We ran HSE06 hybrid DFT on a random alloy of Ca3Ge0.095Sn0.905O (Pm-3m) and found that its calculated energy gap is 0.38 eV.
When a random alloy of Li0.25Ag0.75TaO3 (R3c) is calculated with HSE06 hybrid DFT, the calculated energy gap is 3.71 eV.
When a configurationally random alloy of Cd<sub>x</sub>Zn<sub>1−x</sub>Se (x = 0.5) (P6<sub>3</sub>mc, hexagonal) is calculated with HSE06 hybrid DFT, the calculated energy gap is 1.95 eV. Measurements on undoped Cd0.5Zn0.5Se (alloy, F-43m) find a band gap of 2.1 eV (experimental value quoted from Adachi's 2009 compilation).
We ran r2SCAN meta-GGA on defect spinel Zn<sub>2</sub>Ti<sub>3</sub>O<sub>8</sub> and found that its calculated energy gap is 3.13 eV.
We ran HSE06 hybrid DFT on a configurationally random alloy of Ge<sub>x</sub>Ag<sub>1−x</sub>S (x = 0.75) (Pnma, orthorhombic) (remark: The cell didn't keep the structure that is given, since its atoms moved up to 1.5 Å from their sites and it was strained by 4%, so its values are those of a distorted form) and found that its calculated energy gap is 1.28 eV.
We ran HSE06 hybrid DFT on a configurationally random alloy of Ga<sub>x</sub>In<sub>1−x</sub>TaO<sub>4</sub> (x = 0.25) (P2/c, monoclinic) and found that its calculated energy gap is 5.29 eV.
When YPSe2S2 (P-1) is calculated with r2SCAN+rVV10, the calculated energy gap is 1.99 eV.
When a configurationally random alloy of Ga<sub>x</sub>P<sub>1−x</sub>N (x = 0.633) (P6<sub>3</sub>mc, hexagonal) is calculated with HSE06 hybrid DFT (remark: The cell didn't keep the structure that is given, since its atoms moved up to 2.7 Å from their sites, so its values are those of a distorted form; Its mixing energy is beyond any such alloy's, so the calculation probably failed), the calculated energy gap is 1.33 eV.
When a configurationally random alloy of Mo(S<sub>1−x</sub>Te<sub>x</sub>)<sub>2</sub> (x = 0.1165) (P6<sub>3</sub>/mmc, hexagonal) is calculated with HSE06 hybrid DFT, the calculated energy gap is 1.49 eV.
When TaNbC (P3m1, trigonal) is calculated with r2SCAN meta-GGA, the calculated energy gap is 0.00 eV.
When a configurationally random alloy of Gd<sub>x</sub>Er<sub>1−x</sub>VO<sub>4</sub> (x = 0.75) (I4<sub>1</sub>/amd, tetragonal) is calculated with HSE06 hybrid DFT (remark: 4f levels left out), the calculated energy gap is 4.51 eV.
When CoPO<sub>3</sub>F·3H<sub>2</sub>O (P-1, triclinic) is calculated with r2SCAN+U+rVV10, the calculated energy gap is 3.54 eV.
When a configurationally random alloy of Ti<sub>x</sub>Zr<sub>1−x</sub>S<sub>3</sub> (x = 0.9) (P2<sub>1</sub>/m, monoclinic) is calculated with HSE06 hybrid DFT, the calculated energy gap is 1.17 eV.
When a configurationally random alloy of Hg<sub>x</sub>Mg<sub>1−x</sub>Te (x = 0.371) (F-43m, cubic) is calculated with HSE06 hybrid DFT, the calculated energy gap is 1.80 eV.
When a configurationally random alloy of HgSe<sub>1−x</sub>Te<sub>x</sub> (x = 0.762) (P3<sub>2</sub>21, trigonal) is calculated with HSE06 hybrid DFT, the calculated energy gap is 1.08 eV.
When Sr<sub>2</sub>CuMnO<sub>3</sub>S (P4/nmm, tetragonal) is calculated with r2SCAN meta-GGA, the calculated energy gap is 0.00 eV.